At the HSE06 level, P_O (site 5 of 7) in Mo2 O9 Zn3 in P21/m (1 in 36) shows a substitution energy of 5.2 eV.

According to PBEsol, a neutral N interstitial in Ca3AsP2 in P-62m (36-atom cell) (remark: doubtful) has a total spin magnetic moment of the cell of 0.498 Bohr magnetons and a highest spin magnetic moment among all atomic sites of 0.079 Bohr magnetons.

According to r²SCAN+rVV10, As_Ga in Ta2GaC MAX phase in P63/mmc (1 in 8) (remark: doubtful) has a substitution energy of 0.5 eV.

At the LDA level, a (111) slab of Mn3 Sb1 (about 9 Å thick, with Fe for the outermost Mn) shows a calculated band-gap energy of 0.0 eV.

At the HLE17 level, Cd3 S3 Te1 Zn1 in Pm shows a hole effective mass (harmonic mean over directions) of 0.439 mₑ.

According to HSE06, the (10-11) surface of MoPd4 in R-3m (4.7 Å film) has a calculated band-gap energy of 0.0 eV.

According to LDA, Au_Ni in nickel cobalt oxide in I41/amd (1 in 4) (remark: doubtful: it includes the strain energy of another functional's geometry) has a substitution energy of 2.7 eV.

At the r²SCAN+D3(BJ) level, Cd_Ba[0] in Ba2 Cd1 O6 Te1 in R-3 (30-atom cell, from the pure elements) (remark: doubtful: it includes the strain energy of another functional's geometry) shows an energy of formation of 5.4 eV.

According to PBEsol, the (10-10) surface of MnPtF6 in R-3 (7.6 Å film) (remark: not the ground state) has a WF of 7.0 eV.

At the HSE06@PBE level, the Al1 Ga2 N3 (100) surface in Cmc21 (4.7 Å film) shows a calculated direct gap Eg,dir of 2.690 eV. As measured, Al1 Ga2 N3 (alloy, P63mc) has a band gap of 4.09 eV (film, photoluminescence peak).

According to HSE06, Ba4IrCuZn2 in P-6m2 (remark: doubtful: it includes the strain energy of another functional's geometry) has an E_f of -0.2 eV atom⁻¹.

According to PBEsol, Hf1 P1 Te1 in Immm has an electronic DOS in a window of about ±0.2 eV centered on the Fermi energy of 0.081 states/eV per atom, a GH of 54.39 GPa, a VRH-averaged elastic modulus E of 134.0 GPa, a ν (Hill average) of 0.232, a longitudinal wave velocity of the polycrystalline aggregate of 4.254 km/s and a shear sound speed (polycrystalline) of 2.514 km/s.